Within PBEsol, Ge3Si3N8 in P31c is found to have a volume per atom of 11.4 Å³ per atom.

SnGeSi2O8 in Pmmm (uniaxially strained by +1% along [010]) was studied in rigid-ion Morse (force field), where its volume per atom equals 9.5 Å³ per atom.

cubic CdSe in F-43m was studied in MACE-MPA-0+D3(BJ) (machine-learned potential), where its volume per atom equals 28.9 Å³ per atom. Experiment gives CdSe (P63mc) a volume of 28.05 Å³/atom (diffraction).

Within PBE, ScCsCl3 in P6_3/mmc is found to have a volume per atom of 30.4 Å³ per atom. Experimentally, ScCsCl3 (P63/mmc) has a volume of 28.28 Å³/atom (diffraction).

Within PBEsol, NiFe7 in P-6m2 (uniaxially strained by -3% along [0001]) is found to have a volume per atom of 9.8 Å³ per atom.

MoNbAl4 in P2 (at 10 GPa) was studied in r2SCAN+D3(BJ), where its volume per atom equals 14.8 Å³ per atom.

MgGeNP in P3m1 (uniaxially strained by -1% along [11-20]) was studied in PBEsol, where its volume per atom equals 16.6 Å³ per atom.

ZrHfO4 in P-4m2 was studied in MACE-MPA-0 (machine-learned potential), where its volume per atom equals 11.5 Å³ per atom.

Within PBEsol, ReMoS2Te2 in Imm2 is found to have a volume per atom of 21.3 Å³ per atom.

VTiO4 in Cmmm (biaxial ε∥ = +2.4%, (100) plane) was studied in PBEsol, where its volume per atom equals 10.4 Å³ per atom.

Within PBE, NiCuZn2 in Pmmm (-1.2% biaxial strain in the (010) plane) is found to have a volume per atom of 12.5 Å³ per atom.

CsCl-type ZnAg was studied in PBE, where its volume per atom equals 16.2 Å³ per atom. In the lab, it shows a volume of 15.72 Å³/atom (diffraction).